Computed values

NbTaNaKO$_6$ (space group Pmmm)
functional: SevenNet-l3i5 (machine-learned potential)
remark: without LO-TO splitting
ω$_{max}$(Γ): 849 cm-1

cubic perovskite NbSrO$_3$, uniaxial [110] strain of -1.5%
functional: DFT (PBE)
remark: without LO-TO splitting
ω$_{max}$(Γ): 597 cm-1

copper monoxide (space group P4$_2$/mmc), (001) biaxial strain, ε = +1%
functional: DFT-LDA
remark: without LO-TO splitting
ω$_{max}$(Γ): 569 cm-1
experimental value: unstrained CuO (monoclinic tenorite, C2/c): highest zone-centre phonon = 633.5 cm⁻¹ (powder, in situ Raman)

ZnSiN2 (space group P3m1), +1.6% uniaxial strain along [1-100], other dimensions held
functional: DFT (PBEsol)
remark: without LO-TO splitting
ω$_{max}$(Γ): 987 cm-1

W$_2$TaN$_3$ (space group Amm2)
functional: MACE-MPA-0 (machine-learned potential)
remark: without LO-TO splitting
ω$_{max}$(Γ): 520 cm-1

indium triiodide, nanosheet
functional: DFT (PBEsol)
remark: without LO-TO splitting
ω$_{max}$(Γ): 183 cm-1

gallium monophosphide (space group F$\bar{4}$3m), fixed InP cell
functional: GFN1-xTB (tight binding)
remark: without LO-TO splitting
ω$_{max}$(Γ): 223 cm-1
experimental value: unstrained GaP (zinc blende, F-43m): highest zone-centre phonon = 367 cm⁻¹ (Raman spectroscopy)

VTaS$_5$ (space group Pm)
functional: PET-MAD-S 1.6 (machine-learned potential)
remark: without LO-TO splitting
ω$_{max}$(Γ): 410 cm-1

scandium orthotantalate (space group Cmmm)
functional: DFT (PBEsol)
remark: without LO-TO splitting
ω$_{max}$(Γ): 813 cm-1

tetragonal lead(II) titanate (space group P4mm)
functional: PET-MAD-S 1.6 (machine-learned potential)
remark: doubtful: it relaxed to a cell whose proportions differ from the given one's by over 8%; without LO-TO splitting
ω$_{max}$(Γ): 700 cm-1
experimental value: highest zone-centre phonon = 794 cm⁻¹ (tetragonal, single crystal, A1(LO3) mode, Raman)

SbAsP$_2$ (space group P1), sheared by +6.75% between the [010] and [100] axes
functional: PBE+D3(BJ)
remark: without LO-TO splitting
ω$_{max}$(Γ): 338 cm-1

tetragonal caesium superoxide (space group I4/mmm)
functional: DFT (r2SCAN)
remark: without LO-TO splitting
ω$_{max}$(Γ): 1192 cm-1
experimental value: highest zone-centre phonon = 1137 cm⁻¹ (300 K, Raman)

zirconium(IV) silicate (space group F$\bar{4}$3m)
functional: optB86b-vdW
remark: without LO-TO splitting
ω$_{max}$(Γ): 1043 cm-1
experimental value: ZrSiO4 (zircon, tetragonal, I41/amd): highest zone-centre phonon = 1008 cm⁻¹ (Raman spectroscopy)

antifluorite diiridium phosphide
functional: optB86b-vdW
remark: without LO-TO splitting
ω$_{max}$(Γ): 322 cm-1

Sn$_2$ZrBa$_3$O$_9$ (space group P4/mmm)
functional: rigid-ion Morse (force field)
remark: without LO-TO splitting
ω$_{max}$(Γ): 863 cm-1

SnHfSr$_2$O$_6$ (space group I4/m), uniaxial [110] strain of +1%
functional: SevenNet-0+D3(BJ) (machine-learned potential)
remark: without LO-TO splitting
ω$_{max}$(Γ): 768 cm-1